When rhombohedral KNbO3 in R-3, No. 148 is calculated with r2SCAN meta-GGA (remark: without LO-TO splitting), the highest-frequency Γ mode without LO–TO splitting is 787 1/cm. Experimentally, KNbO3 (orthorhombic perovskite, Amm2) has a highest zone-centre phonon of 602 cm⁻¹ (ceramic, 300 K, Raman scattering). When tetragonal LiZn2ScSe4 in I-42m, No. 121 is calculated with MACE-MPA-0 (machine-learned potential), the elastic stiffness constant C44 is 18.78 GPa, the Poisson's ratio (Hill) is 0.339, the aggregate compressional wave velocity VP is 3.818 km s⁻¹, the polycrystalline shear wave velocity is 1.886 km s⁻¹ and the θD from the mean sound velocity is 215.6 K. When orthorhombic Cl3F in Cmc21, No. 36 (at 8 GPa) is calculated with r²SCAN+D3(BJ), the average volume per atom is 17.4 A^3/atom. When tetragonal Zn3S2Se in I-4m2, No. 119 is calculated with r2SCAN meta-GGA, the average volume per atom is 20.6 A^3/atom. When rhombohedral V2RhC in R3m, No. 160 is calculated with DFT (PBEsol) (remark: without LO-TO splitting), the highest-frequency Γ mode without LO–TO splitting is 744 1/cm. When monoclinic MgCdTeS in Pm, No. 6 (+1.8% shear strain between [001] and [010]) is calculated with PET-MAD-S 1.6 (machine-learned potential) (remark: without LO-TO splitting), the highest-frequency Γ mode without LO–TO splitting is 334 1/cm. We ran r2SCAN meta-GGA on hexagonal CsScO2 in P63/mmc, No. 194 and found that its formation energy per atom is -2.83 eV/atom. We ran DFT-LDA on ZnGa2GeN4 in I-42m (+1.5% biaxial strain in the (001) plane) and found that its computed band-gap energy is 1.65 eV. In the lab, unstrained ZnGa2GeN4 (alloy, P63mc) shows a band gap of 3.02 eV.